Simulation summary

Cu3(PO4)2 in P-1 by HSE06 => computed band gap E$_g$ 3.8 eV
Eu2HI2F in P-4m2 by HSE06 => computed band gap E$_g$ 3.0 eV
Q-phase NbNaO$_3$ by HSE06 => computed band gap E$_g$ 3.8 eV; vs experiment: optical gap = 3.52 eV (at an unstated temperature, from a diffuse-reflectance Tauc plot, on a powder)
K2Mg3SiP4 in C222 by HSE06 => computed band gap E$_g$ 2.0 eV
PuPS4 in P-1 by HSE06 => computed band gap E$_g$ 2.7 eV
NO$_2$IrF$_6$ in Cmmm by r2SCAN+rVV10 => computed band gap E$_g$ 0.5 eV
C$_{13}$H$_{21}$BrMgO in P$\bar{1}$ by HSE06 => computed band gap E$_g$ 5.1 eV
Rb(O2)4 in C2/m by HSE06 => computed band gap E$_g$ 0.0 eV
KPb2InCl6 in R3 by HSE06 => computed band gap E$_g$ 3.6 eV
Cu$_2$Se in P42$_1$2 by r²SCAN => computed band gap E$_g$ 0.0 eV; vs experiment: Cu2Se (phase not stated): band gap = 1.2 eV (possibly direct)
SnPt$_5$Pd$_2$ in Pbam by r²SCAN => computed band gap E$_g$ 0.0 eV
Eu$_2$CaTe$_3$ in P$\bar{3}$m1 by HSE06 => computed band gap E$_g$ 1.1 eV
ZrMnKSe$_3$ in Cmcm by r2SCAN+rVV10 => computed band gap E$_g$ 0.0 eV
Bi$_2$Au$_3$Sb$_2$ in C2/m by r2SCAN+rVV10 => computed band gap E$_g$ 0.0 eV
Sn$_2$In$_2$Mg$_3$ in C2/m by HSE06 => computed band gap E$_g$ 0.0 eV
C$_{13}$H$_{16}$BNO$_2$ in C2/c by HSE06 => computed band gap E$_g$ 4.7 eV
SnV$_5$P$_6$O$_{24}$ in P1 by HSE06 => computed band gap E$_g$ 0.2 eV
K$_3$HBr$_2$ in P$\bar{3}$m1 by HSE06 => computed band gap E$_g$ 4.6 eV
AgLa$_2$Ba in P4mm by r²SCAN => computed band gap E$_g$ 0.0 eV
C$_{16}$H$_{16}$N$_2$OS in P$\bar{1}$ by HSE06 => computed band gap E$_g$ 3.3 eV
CuBaAs in I4$_1$md by HSE06 => computed band gap E$_g$ 0.7 eV
VCuTe$_2$ in P2$_1$/m by HSE06 => computed band gap E$_g$ 0.0 eV
BaYbMgAs2 in Cmc21 by HSE06 => computed band gap E$_g$ 0.6 eV
Eu$_2$KBr$_6$ in P$\bar{3}$1m by HSE06 => computed band gap E$_g$ 0.0 eV
TiAg$_8$Se$_6$ in Pmn2$_1$ by HSE06 => computed band gap E$_g$ 1.3 eV
HfNb$_3$P$_6$O$_{24}$ in R3 by HSE06 => computed band gap E$_g$ 0.9 eV
FeDySi in P4/nmm by r²SCAN (remark: 4f levels left out) => computed band gap E$_g$ 0.0 eV
C$_{13}$H$_{10}$Ag$_3$As$_2$NO$_5$ in P$\bar{1}$ by HSE06 => computed band gap E$_g$ 3.5 eV
MnAg$_3$Br$_7$ in Cm by HSE06 => computed band gap E$_g$ 0.0 eV
NaYGeO4 in Pnma by HSE06 => computed band gap E$_g$ 5.5 eV
InRu$_5$Sc$_2$Si$_2$ in P4/mbm by r²SCAN => computed band gap E$_g$ 0.0 eV
VCrK$_2$N$_4$ in I$\bar{4}$ by HSE06 => computed band gap E$_g$ 0.0 eV